[r²SCAN] SnTbZn [P6₃/mmc, #194] (remark: metallic, and in good metals electrons carry most of the heat): Wiedemann–Franz electronic thermal conductivity at room temperature = 24 W/m·K, Pugh's ratio B/G = 1.43, longitudinal sound velocity = 4.10 km/s, transverse sound velocity = 2.47 km/s, average sound velocity = 2.73 km/s, Debye temperature = 285 K, minimal lattice thermal conductivity (k_min) = 0.62 W/m·K
[r²SCAN] Ga₂LaNi₂Sc [P3̄m1, #164] (remark: metallic, and in good metals electrons carry most of the heat): Wiedemann–Franz electronic thermal conductivity at room temperature = 9.6 W/m·K, Pugh's ratio B/G = 5.21, longitudinal sound velocity = 4.20 km/s, transverse sound velocity = 1.64 km/s, average sound velocity = 1.86 km/s, Debye temperature = 210 K, minimal lattice thermal conductivity (k_min) = 0.60 W/m·K
[r²SCAN] LaIr2Al2 [I4/mmm] (remark: metallic, and in good metals electrons carry most of the heat): Wiedemann–Franz electronic thermal conductivity at room temperature = 35 W/m·K, Pugh's ratio B/G = 5.18, longitudinal sound velocity = 4.11 km/s, transverse sound velocity = 1.61 km/s, average sound velocity = 1.82 km/s, Debye temperature = 204 K, minimal lattice thermal conductivity (k_min) = 0.57 W/m·K
[r²SCAN] Cu₆TaTi₂ [P6/mmm, #191] (remark: metallic, and in good metals electrons carry most of the heat): Wiedemann–Franz electronic thermal conductivity at room temperature = 39 W/m·K, Pugh's ratio B/G = 2.20, longitudinal sound velocity = 5.35 km/s, transverse sound velocity = 2.85 km/s, average sound velocity = 3.18 km/s, Debye temperature = 401 K, minimal lattice thermal conductivity (k_min) = 1.1 W/m·K
[r²SCAN] Ga₃SiY₂ [Pmm2, #25] (remark: metallic, and in good metals electrons carry most of the heat): Wiedemann–Franz electronic thermal conductivity at room temperature = 21 W/m·K, Pugh's ratio B/G = 1.33, longitudinal sound velocity = 5.57 km/s, transverse sound velocity = 3.42 km/s, average sound velocity = 3.77 km/s, Debye temperature = 412 K, minimal lattice thermal conductivity (k_min) = 0.93 W/m·K
[r²SCAN] GaMoTa₂ [P4/mmm, #123] (remark: metallic, and in good metals electrons carry most of the heat): Wiedemann–Franz electronic thermal conductivity at room temperature = 26 W/m·K, Pugh's ratio B/G = 2.24, longitudinal sound velocity = 5.00 km/s, transverse sound velocity = 2.64 km/s, average sound velocity = 2.95 km/s, Debye temperature = 345 K, minimal lattice thermal conductivity (k_min) = 0.88 W/m·K
[r²SCAN] CaYPdAg [F-43m] (remark: metallic, and in good metals electrons carry most of the heat): Wiedemann–Franz electronic thermal conductivity at room temperature = 64 W/m·K, Pugh's ratio B/G = 2.60, longitudinal sound velocity = 4.04 km/s, transverse sound velocity = 2.04 km/s, average sound velocity = 2.28 km/s, Debye temperature = 241 K, minimal lattice thermal conductivity (k_min) = 0.57 W/m·K
[r²SCAN] Ag₂GaSnSr [Imm2, #44] (remark: metallic, and in good metals electrons carry most of the heat): Wiedemann–Franz electronic thermal conductivity at room temperature = 20 W/m·K, Pugh's ratio B/G = 2.63, longitudinal sound velocity = 3.56 km/s, transverse sound velocity = 1.79 km/s, average sound velocity = 2.00 km/s, Debye temperature = 208 K, minimal lattice thermal conductivity (k_min) = 0.48 W/m·K
[r²SCAN] CaGe₂Pd₂ [I4/mmm, #139] (remark: metallic, and in good metals electrons carry most of the heat): Wiedemann–Franz electronic thermal conductivity at room temperature = 31 W/m·K, Pugh's ratio B/G = 3.11, longitudinal sound velocity = 4.42 km/s, transverse sound velocity = 2.10 km/s, average sound velocity = 2.36 km/s, Debye temperature = 264 K, minimal lattice thermal conductivity (k_min) = 0.68 W/m·K; vs measured: Debye temperature = 259 K (ThCr2Si2-type tetragonal, single crystal, calorimetric, low-temperature heat capacity)
[r²SCAN] Al₂La₂NiPd₃ [P3m1, #156] (remark: metallic, and in good metals electrons carry most of the heat): Wiedemann–Franz electronic thermal conductivity at room temperature = 34 W/m·K, Pugh's ratio B/G = 2.73, longitudinal sound velocity = 4.25 km/s, transverse sound velocity = 2.11 km/s, average sound velocity = 2.37 km/s, Debye temperature = 258 K, minimal lattice thermal conductivity (k_min) = 0.63 W/m·K
[r²SCAN] PtCuAg2 [P4mm] (remark: metallic, and in good metals electrons carry most of the heat): Wiedemann–Franz electronic thermal conductivity at room temperature = 200 W/m·K, Pugh's ratio B/G = 3.25, longitudinal sound velocity = 3.97 km/s, transverse sound velocity = 1.85 km/s, average sound velocity = 2.09 km/s, Debye temperature = 250 K, minimal lattice thermal conductivity (k_min) = 0.69 W/m·K
[r²SCAN] Ni3P [Cmcm] (remark: metallic, and in good metals electrons carry most of the heat): Wiedemann–Franz electronic thermal conductivity at room temperature = 65 W/m·K, Pugh's ratio B/G = 2.86, longitudinal sound velocity = 6.34 km/s, transverse sound velocity = 3.10 km/s, average sound velocity = 3.48 km/s, Debye temperature = 470 K, minimal lattice thermal conductivity (k_min) = 1.4 W/m·K
[r²SCAN] LaRuSi₃ [I4mm, #107] (remark: metallic, and in good metals electrons carry most of the heat): Wiedemann–Franz electronic thermal conductivity at room temperature = 27 W/m·K, Pugh's ratio B/G = 1.83, longitudinal sound velocity = 5.91 km/s, transverse sound velocity = 3.32 km/s, average sound velocity = 3.70 km/s, Debye temperature = 419 K, minimal lattice thermal conductivity (k_min) = 1.0 W/m·K; vs measured: Debye temperature = 439 K (polycrystal, calorimetric, low-temperature specific heat)
[r²SCAN] MgHfCu2 [P4/mmm] (remark: metallic, and in good metals electrons carry most of the heat): Wiedemann–Franz electronic thermal conductivity at room temperature = 36 W/m·K, Pugh's ratio B/G = 2.05, longitudinal sound velocity = 4.21 km/s, transverse sound velocity = 2.29 km/s, average sound velocity = 2.55 km/s, Debye temperature = 300 K, minimal lattice thermal conductivity (k_min) = 0.76 W/m·K
[r²SCAN] Heusler AgAuZn₂ (remark: metallic, and in good metals electrons carry most of the heat): Wiedemann–Franz electronic thermal conductivity at room temperature = 110 W/m·K, Pugh's ratio B/G = 4.60, longitudinal sound velocity = 3.70 km/s, transverse sound velocity = 1.52 km/s, average sound velocity = 1.72 km/s, Debye temperature = 205 K, minimal lattice thermal conductivity (k_min) = 0.60 W/m·K